Simulation summary

LDA run on tungsten phosphide (WP), (100)-oriented slab, roughly 11 Å in thickness, outermost P sites occupied by C finished: density of states within about 0.2 eV of the Fermi energy = 0.382 states/eV per atom
r²SCAN run on Ga3P2As (P3m1, no. 156), neutral V_Ga (next to 4 P), supercell size: 24 atoms (remark: doubtful: the moment doesn't fit the electron count, so bands are partly filled on this k-mesh) finished: M_tot per cell = 1.292 μB, maximum spin magnetic moment on a single atom = 0.190 μB
GGA-PBE run on alpha-quartz silica (remark: doubtful) finished: mean nearest-neighbor separation = 1.636 Å
PET-OMat-S (machine-learned potential) run on GeSi3 (Pmn21, no. 31) finished: atomic volume = 21.1 Å³/atom
HSE06@PBE run on GaB2As3 (Cmc21) finished: theoretical VBM–CBM gap = 1.47 eV
GGA-PBEsol run on Ba2MgInSiGe (Cm) finished: theoretical VBM–CBM gap = 0.00 eV
r²SCAN run on LaScTe, (100) film, about 9 Å thick (on the ordered crystal's own axes), with W for the outermost Sc finished: density of states within about 0.2 eV of the Fermi energy = 0.574 states/eV per atom
PBE0@PBE run on CdZn3O4 (P3m1, no. 156) finished: theoretical widest gap in the density of states around E_F = 2.435 eV, theoretical gap between the highest occupied and lowest unoccupied levels = 2.435 eV [observed: CdZn3O4 (alloy, P63mc): band gap 2.46 eV (film, near-band-edge luminescence)]
LDA run on C54-titanium disilicide(1 0 0), 7.1 Å thick layer finished: theoretical VBM–CBM gap = 0.00 eV [observed: bulk TiSi2 (Fddd): band gap 0 eV (a metal, no gap)]
MACE-MPA-0 (machine-learned potential) run on Sc2O3 (R-3c) finished: atomic volume = 12.0 Å³/atom [observed: Sc2O3 (Ia-3): volume 11.92 Å³/atom (diffraction)]
LDA run on La5Sn3I (P63/mcm, no. 193) finished: density of states within about 0.4 eV of the Fermi energy = 0.888 states/eV per atom
LDA run on fcc lanthanum(0 0 1) (Fm-3m, no. 225), 15.4 Å thick layer finished: workfunction = 2.97 eV [observed: La (A3 (hexagonal), P63/mmc): work function 3.3 eV (thermionic emission)]